When monoclinic ZrO2 in P21/c is calculated with DFT (PBE), the cell parameter a is 5.190 Å, the b is 5.242 Å, the unit-cell parameter c is 5.378 Å and the ∠(a, c) of the conventional cell is 99.68 °. As measured, it has a = 5.148, b = 5.203, c = 5.316 Å (on the paper's own axes).